First-principles data

compound, space group, case, theory, remark, result, measured
tin zinc oxide (Sn3ZnO4), "Pmm2, no. 25", -, r2SCAN+D3(BJ), -, energy of formation -1.33 eV per atom, -
SnGe2SiO8, P-1, -, GGA-PBE, -, computed band gap 1.83 eV, -
aluminum nitride, -, "C at the N position, 1 in 18", GGA-PBE, -, lattice constant a 3.148 Å; lattice constant c 5.002 Å; mean distance from the doped site to its 4 nearest neighbours 1.966 Å; change in volume per atom 0.989 %, -
dicobalt carbide, "Pnnm, no. 58", "(100) surface, 6.5 Å film", DFT-LDA, doubtful: it includes the strain energy of another functional's geometry, surface energy 2.96 J/m², -
Sn2Ge3Si7, P3m1, -, GGA-PBEsol, -, density of states within about 0.4 eV of the Fermi level 0.117 states/eV per atom, -
gold copper antimonide (AuCuSb2), "P-3m1, no. 164", "(10-10) surface, 11.1 Å film", DFT-LDA, doubtful, density of states within about 0.2 eV of the Fermi level 0.328 states/eV per atom, -
Ga5AlN6, Cm, -, GGA-PBE, -, computed widest gap near the Fermi level 2.036 eV; computed gap between filled and empty levels 2.036 eV, -
tin platinum sulfide (SnPtS4), "P2/m, no. 10", -, GGA-PBEsol, -, mean electron mass 0.47 electron masses, -
Na2PdC2, P-3m1, "B substituting for C, under -2% of biaxial strain in the (0001) plane (on the ordered crystal's own axes), 1 in 12", SCAN, -, net spin moment of the cell 1 μB; largest spin moment on one atom 0.282 μB, -
titanium nitride, -, -, DFT-LDA, -, volume 9.1 Å³ per atom, volume 9.51 Å³/atom (diffraction)
ordered PbS0.5Se0.25Te0.25, "R3m, no. 160", "As at the Se position, 1 in 4", PET-OMat-S (machine-learned potential), -, substitution energy 1.42 eV, -
lead tin phosphide (PbSnP2), "P3m1, no. 156", -, PBEsol0, -, computed band gap 1.77 eV, -